Simulation summary

## cubic ScNi5 in F-43m, (111) in-plane biaxial strain of -0.8%
PBEsol results
remark: without LO-TO splitting
highest-frequency Γ mode without LO–TO splitting: 422 cm-1

## trigonal MgBe7S5Se3 in P3m1
r2SCAN results
lowest optical-branch frequency at the BZ center (negative for an imaginary mode): 43.44 cm-1

## tetragonal ordered Hf0.5Zr0.5GeAs in P4mm
r2SCAN results
cell length a: 3.673 Å
length of lattice vector c: 8.317 Å
crystallographic density D_x: 8.360 g/cm^3
average nearest-neighbour interatomic distance: 2.704 Å

## monoclinic YSc2In3TeS5 in Cm
HLE17 results
theoretical VBM–CBM gap: 1.74 eV

## orthorhombic TaWMo4 in Cmmm, (010) in-plane biaxial strain of -3%
r2SCAN results
d_max from Mo to its first coordination shell: 2.732 Å
strain component in the direction normal to (010): 2.251 %

## monoclinic AlGa3SnSb2Te in Cm
r2SCAN results
E_f: -0.21 eV/atom

## Nb2CrCu in Fm-3m
r2SCAN-L results
remark: doubtful
mean Fermi speed: 3.314 10⁵ m/s

## tetragonal Sc3NiIn2 in P4/mmm
HSE06 results
density of states N(E) averaged over approximately E_F ± 0.2 eV: 0.439 states/eV per atom
spin polarization near the Fermi level: 20.38 %
maximum spin magnetic moment on a single atom: 0.463 Bohr magnetons

## YHSe2 in Pmn21
vdW-DF3-opt1 results
bulk modulus B_0: 28 GPa

## orthorhombic In5AlSb6 in Pmm2
PBEsol results
Θ_D (elastic): 203.7 K

## Ta2WMoP4 in Pmm2
r2SCAN results
λ_e-ph: 0.295
electron mean free path λ (300 K): 7.377 nm

## rhombohedral ordered Mg0.2Hg0.8Se0.4Te0.6 in R3m
OFR2 results
theoretical VBM–CBM gap: 0.00 eV

## triclinic In6AsP3Sb2 in P1
r2SCAN results
volume per atom: 29.1 Å3/atom

## CdSiN2 in I-4m2
HISS results
remark: doubtful
theoretical VBM–CBM gap: 1.33 eV

## tetragonal La2Rh4CuNiB2 in I4/mmm
rev-vdW-DF2 results
density of states N(E) averaged over approximately E_F ± 0.2 eV: 0.486 states/eV per atom

## tetragonal RuIn3 in P42/mnm, (110) in-plane biaxial strain of +2%
r2SCAN results
cell length a: 7.048 Å
length of lattice vector c: 7.445 Å
crystallographic density D_x: 8.007 g/cm^3
average nearest-neighbour interatomic distance: 2.689 Å
minimum first-shell coordination distance d_min of Ru: 2.628 Å
d_max from Ru to its first coordination shell: 3.166 Å
experimental value: unstrained RuIn3 (P42/mnm): a = 6.995, c = 7.236 Å (powder X-ray diffraction)

## rhombohedral Lu2C3N6 in R32, (10-10) in-plane biaxial strain of +2.25%
PET-MAD-S 1.6 (machine-learned potential) results
volume per atom: 15.4 Å3/atom
experimental value: unstrained Lu2C3N6 (R32): volume 15.16 Å³/atom (293 K, diffraction)

## tetragonal LiCu2BiS4 in I-42m, (001) in-plane biaxial strain of -0.75%
HSE06 results
remark: doubtful
theoretical E_g^dir: 0.252 eV

## orthorhombic PdNi5 in Cmmm
LDA results
theoretical VBM–CBM gap: 0.00 eV

## CdI2-type SiS2 in P-3m1, uniaxial strain ∥ [11-20]: +0.5%
BEEF-vdW results
energy relative to the unstrained structure: 0.234 meV/atom
uniaxial stress σ (positive in tension): 0.853 GPa

## tetragonal Sc3HfZn4 in P4/mmm
PBEsol results
bulk modulus B_0: 93 GPa

## MgCd5Te6 in C222, +1.5% shear strain between [010] and [001]
SevenNet-l3i5 (machine-learned potential) results
lowest optical-branch frequency at the BZ center (negative for an imaginary mode): 28.28 cm-1

## tetragonal NaH2N in P-421m, (001) in-plane biaxial strain of -1%
PBEsol+D3(BJ) results
remark: without LO-TO splitting
highest-frequency Γ mode without LO–TO splitting: 3195 cm-1
experimental value: unstrained NaH2N (Fddd): highest zone-centre phonon 3261 cm⁻¹ (powder, 295 K, Raman spectroscopy)

## HfW in P21/m, on the lattice of TiW
PBEsol results
λ_e-ph: 0.632
electron mean free path λ (300 K): 4.859 nm